Calculated properties

* CoPdGeSi [Pmm2]: MS2 calculated electronic band gap 0.00 eV
* BN (boron nitride), two-dimensional crystal, both in-plane lattice constants changed by +0.8%: DFT-HSE06 calculated electronic band gap 5.63 eV
* β-Li2SO4 [P21/c], -2% uniaxial strain along [010]: HSE06@PBE calculated electronic band gap 7.95 eV
* Ga4PN3 [P-43m]: DFT-HSE06 calculated electronic band gap 0.72 eV
* HfW2N3 [I4/mmm]: r²SCAN+SOC calculated electronic band gap 0.00 eV
* VSnS2Se2, two-dimensional crystal, uniaxial strain of +1.5% in the sheet plane, transverse to the shortest primitive vector: DFT-PBE calculated electronic band gap 0.00 eV
* fluorite-type cobalt disilicide [Fm-3m], P = 15 GPa: DFT (LDA) calculated electronic band gap 0.00 eV
* Sr2Zr7O16 [R-3]: DFT-PBE calculated electronic band gap 4.10 eV
* Sr3Mo2O7 [I4/mmm], in the Sr3V2O7 lattice: DFT-r2SCAN calculated electronic band gap 0.00 eV
* spinel CdCr2S4 [Fd-3m]: DFT-HSE06 calculated electronic band gap 1.98 eV; vs experimental value: optical gap 1.6 eV (spinel, 300 K, approximate)
* Sc2GaN3 [Immm], in the Sc2InN3 lattice: SCAN calculated electronic band gap 1.27 eV
* ordered AgCl0.5Br0.5 [P4/nmm]: revPBE calculated electronic band gap 0.91 eV
* ZrMoC2 [R-3m], -1.2% uniaxial strain along [0001]: DFT-PBE calculated electronic band gap 0.00 eV
* TiMoSSe3 [P3m1], -3% biaxial strain parallel to (0001): GFN1-xTB (tight binding) (remark: doubtful: it relaxed to a cell whose proportions differ from the given one's by over 8%) calculated electronic band gap 0.04 eV
* YTaO4 (yttrium tantalate) [Pmn21]: DFT-HSE06 calculated electronic band gap 5.95 eV; vs experimental value: YTaO4 (P2/c): optical gap 5.1 eV (at an unstated temperature, from absorption and luminescence, on a powder)
* Ga4TeSe3 [P3m1], -2% biaxial strain in the (0001) plane: PBE+D3(BJ) calculated electronic band gap 0.56 eV
* IrCoAl2 [Fm-3m], uniaxial strain ∥ [111]: +1%: DFT-PBEsol calculated electronic band gap 0.00 eV
* Zr3Ge3N8 [C2], (100) biaxial strain, ε∥ = +1%, ε⊥ = 0: B3LYP calculated electronic band gap 3.16 eV
* defect chalcopyrite CdAl2Te4, +3% biaxial strain parallel to (001): DFT-HSE06 calculated electronic band gap 2.45 eV
* zircon-type scandium phosphate, -0.5% biaxial strain parallel to (001): DFT-HSE06 calculated electronic band gap 6.75 eV; vs experimental value: unstrained ScPO4 (I41/amd): optical gap 7.5 eV (powder, exciton peak in VUV luminescence excitation spectrum)
* C (carbon), two-dimensional crystal, both in-plane lattice constants changed by +0.5%: TPSS calculated electronic band gap 0.00 eV
* ordered MoS1.25Se0.75 [P3m1]: HSE06@PBE calculated electronic band gap 0.78 eV
* B1 germanium carbide, +1.5% biaxial strain parallel to (001): DFT (LDA) calculated electronic band gap 0.00 eV
* MgO (magnesium oxide), two-dimensional crystal: DFT-r2SCAN calculated electronic band gap 3.54 eV
* HfRu3Nb2N6 [P3m1]: DFT-PBEsol calculated electronic band gap 0.00 eV
* WVN2 [C2/c]: DFT-PBEsol calculated electronic band gap 0.00 eV
* half-Heusler TaFeSb [F-43m], +3% [110] uniaxial strain, lateral dimensions fixed: GW (G₀W₀@PBE) calculated electronic band gap 0.54 eV; vs experimental value: unstrained TaFeSb (F-43m): band gap 0.53 eV (room-temperature FTIR reflectance)
* Y2Ge2Te5 [P-3m1]: DFT-PBE calculated electronic band gap 0.92 eV
* ordered Mg0.5Cd0.5Se0.75Te0.25 [Cm], -1.2% biaxial strain parallel to (001): WC calculated electronic band gap 0.86 eV
* rock-salt ScN [Fm-3m], +3% biaxial strain in the (111) plane: DFT-PBE calculated electronic band gap 0.00 eV; vs experimental value: unstrained ScN (Fm-3m): band gap 0.9 eV
* ZrPtS2Se2, two-dimensional crystal, uniaxial strain εxx = +3%, x ∥ shortest lattice vector: HSE06@PBE calculated electronic band gap 1.22 eV
* ordered Ta0.5Nb0.5SSe, two-dimensional crystal, uniaxial strain εxx = -2%, x ∥ shortest lattice vector: DFT-PBE calculated electronic band gap 0.00 eV